Within linear response in r2SCAN, RhSi2 in Fm-3m is found to have an electron-phonon coupling parameter λ$_{el}$-ph of 0.92. Within linear response in r2SCAN, Y2CuSe in Cmcm is found to have an electron-phonon coupling parameter λ$_{el}$-ph of 0.35. Within linear response in r2SCAN, O1 Ti5 in C2/c, no. 15 is found to have an electron-phonon coupling parameter λ$_{el}$-ph of 0.48. Within linear response in r2SCAN, B2 Ni1 W1 in Pnma, no. 62 is found to have an electron-phonon coupling parameter λ$_{el}$-ph of 0.27. Within linear response in r2SCAN, Ni2 Si1 Zn3 in Fd-3m, no. 227 is found to have an electron-phonon coupling parameter λ$_{el}$-ph of 0.28. B2 Ni5 Zr1 in Immm, no. 71 was studied in linear response in r2SCAN, where its electron-phonon coupling parameter λ$_{el}$-ph equals 0.21. Within linear response in r2SCAN, Dy2 Ge2 In1 in P4/mbm, no. 127 is found to have an electron-phonon coupling parameter λ$_{el}$-ph of 0.61. Within linear response in r2SCAN, B1 niobium monocarbide is found to have an electron-phonon coupling parameter λ$_{el}$-ph of 1.00. When NbC (Fm-3m) is measured, the electron–phonon coupling constant is 0.6 (rock salt, powder, by McMillan's formula, specific heat and Tc with McMillan formula).